Formula	Space group	Case	Method	Remark	Result	observed
tetragonal Mg2La2Sb2As	I4/mmm	-	HSE06	-	second-order elastic constant C33 111.1 GPa; second-order elastic constant C44 23.98 GPa; Poisson's ratio (Voigt–Reuss–Hill average) 0.240; longitudinal wave velocity of the polycrystalline aggregate 4.339 km/s; isotropic aggregate V_S 2.539 km/s; elastic Debye temperature θ_D 273.6 K	-
triclinic Mg2Y2Rh4SnSi3	P1	-	PBEsol	-	mean atomic volume 17.2 A^3/atom	-
hexagonal V2CSb	P63/mmc	on the lattice of Ti2CSb	r2SCAN	-	DOS near E_F (about ±0.2 eV) 0.860 states/eV per atom; second-order elastic constant C11 166.4 GPa; second-order elastic constant C12 98.31 GPa; second-order elastic constant C13 11.76 GPa; second-order elastic constant C33 107.9 GPa; second-order elastic constant C44 -20.05 GPa	-
tetragonal TiZnCd2	P4/mmm	on the lattice of TiZnIn2	SevenNet-l3i5 (machine-learned potential)	-	second-order elastic constant C44 31.01 GPa; Poisson's ratio (Voigt–Reuss–Hill average) 0.344; longitudinal wave velocity of the polycrystalline aggregate 3.443 km/s; isotropic aggregate V_S 1.678 km/s; elastic Debye temperature θ_D 208.5 K	-
trigonal La2InGaC2O2	P3m1	-	HSE06	-	theoretical smallest valence-to-conduction band gap at the same k-point 2.305 eV	-
Mo2IrCo5	Amm2	+2.25% shear strain between [010] and [100]	rev-vdW-DF2	-	magnetic moment 0.20 Bohr magnetons per atom	-
orthorhombic BiSb3S3Te3	Imm2	at 6 GPa	PBEsol	-	DOS near E_F (about ±0.2 eV) 0.473 states/eV per atom	-
monoclinic Ca4HfPtO8	P2/m	-4.5% biaxial strain in the (010) plane	r2SCAN	-	mean atomic volume 12.1 A^3/atom	-
hexagonal Y3Ni2Ag3	P-62m	-	r2SCAN	-	a-axis length 7.183 Å; c-axis lattice parameter 3.635 Å; density 7.236 g cm⁻³; mean nearest-neighbor separation 2.825 Å; shortest Ni nearest-neighbour distance 2.824 Å; distance from nickel to the furthest atom in its first coordination sphere 2.826 Å	-
rhombohedral FrCrTe2	R-3m	-	r2SCAN	-	magnetic moment 0.75 Bohr magnetons per atom	-
Ru2As3P	Pm	+1.2% biaxial strain in the (001) plane	PBEsol	-	mean atomic volume 16.3 A^3/atom	-
BaNb2O6	Pmma	+2.4% biaxial strain in the (001) plane, other dimensions held	HSE06	-	theoretical smallest valence-to-conduction band gap at the same k-point 3.654 eV	unstrained BaNb2O6 (C2221): band gap = 3.84 eV (powder, diffuse reflectance)
tetragonal TaMo8	I4/mmm	+0.5% biaxial strain in the (100) plane	SevenNet-0 (machine-learned potential)	-	strain-induced change in total energy 0.534 meV per atom; average in-plane stress (σ_xx + σ_yy)/2 (tensile > 0) 1.093 GPa	-
trigonal LaYCu2Si2	P-3m1	-	PBEsol	-	mean atomic volume 19.3 A^3/atom	-
trigonal Rb2RuF6	P-3m1	on the lattice of Cs2RuF6	mBEEF	-	magnetic moment 0.22 Bohr magnetons per atom	-
orthorhombic C6H2Br2N2O	P212121	at 2 GPa	HSE06+D3	-	distance from carbon to the furthest atom in its first coordination sphere 1.428 Å; volume strain ε_V -13.06 %	-
ZrTa2Fe3	P4/mmm	spins alternating (100) planes	LDA	-	magnetic moment 0.00 Bohr magnetons per atom	-
orthorhombic Gd2Cu2AlGa5	Amm2	-	PBEsol	-	DOS near E_F (about ±0.2 eV) 0.310 states/eV per atom; maximum site-projected spin moment 6.969 μ_B	-
VFeCoGa	F-43m	-	v2-sregTM	-	DOS near E_F (about ±0.4 eV) 0.629 states/eV per atom; spin polarization near the Fermi level 75.38 %; maximum site-projected spin moment 0.634 μ_B	-
tetragonal MgAg2TiSe4	I-4	-	HSE12s	without LO-TO splitting	highest optical phonon frequency at Γ 330 cm^-1	-
TiSn3Se8	-	sheet	HSE06	-	theoretical smallest valence-to-conduction band gap at the same k-point 1.247 eV	-
tetragonal Pd2PtNi9	P4/mmm	-	PBEsol+SOC	-	DOS near E_F (about ±0.4 eV) 1.510 states/eV per atom; maximum site-projected spin moment 0.705 μ_B; largest orbital moment magnitude on any atom 0.107 μ_B	-
Al5As3Se3	Pmm2	at 1.5 GPa	HSE06	-	a-axis length 3.916 Å; b lattice parameter 11.73 Å; c-axis lattice parameter 5.608 Å; density 3.846 g cm⁻³; mean nearest-neighbor separation 2.387 Å; shortest As nearest-neighbour distance 2.425 Å	-
orthorhombic Lu3In5	Cmmm	-	MACE-MPA-0 (machine-learned potential)	-	mean atomic volume 25.0 A^3/atom	-
tetragonal Hf4Ru3Zn	P4/mmm	at 2 GPa	LDA	-	DOS near E_F (about ±0.2 eV) 0.283 states/eV per atom	-
rhombohedral TlInB2O6	R-3	-3% biaxial strain in the (11-20) plane	PBEsol	-	mean atomic volume 10.6 A^3/atom	-
EuRh2	Fd-3m	-3.6% biaxial strain in the (001) plane	r2SCAN	-	mean atomic volume 17.7 A^3/atom	unstrained EuRh2 (Fd-3m): volume = 17.73 Å³/atom (diffraction)
tetragonal WCoNi2Ge2	P4mm	-	HSE06	-	mean atomic volume 13.2 A^3/atom	-
orthorhombic Si3C2Ge	C222	-	PET-OMAD-S (machine-learned potential)	-	bulk modulus K 146 GPa	-
zinc-blende molybdenum mononitride	-	-	SevenNet-0 (machine-learned potential)	-	mean atomic volume 12.8 A^3/atom	MoN (P63mc): volume = 10.01 Å³/atom (diffraction)
Y3Ge7	Cmmm	-	r2SCAN	-	mean atomic volume 20.6 A^3/atom	-
hexagonal InPbSb	P63mc	-3% biaxial strain in the (0001) plane	HSE06	-	DOS near E_F (about ±0.2 eV) 0.304 states/eV per atom	-